* Ca2TeSe (P4/mmm): r2SCAN+rVV10 volume 29.0 Å³ per atom
* UCrTl2S4 (P2/m): r2SCAN meta-GGA volume 24.2 Å³ per atom
* Zn2Ag3La (Cmcm): r2SCAN meta-GGA volume 20.2 Å³ per atom
* Sn3Ga4MgSr2 (P-4m2): r2SCAN meta-GGA volume 25.7 Å³ per atom
* Na2Mg(H2P2O7)2·4H2O (P21/m): r2SCAN+rVV10 volume 10.0 Å³ per atom [expt.: volume 10.46 Å³/atom (diffraction)]
* C2H4ClF6OSb (P21/c): r2SCAN+rVV10 volume 12.3 Å³ per atom
* Ca3Fe2O5Br2 (I4/mmm): r2SCAN+U+rVV10 volume 15.6 Å³ per atom
* Nd4Zr3O12 (P-1): r2SCAN meta-GGA volume 14.4 Å³ per atom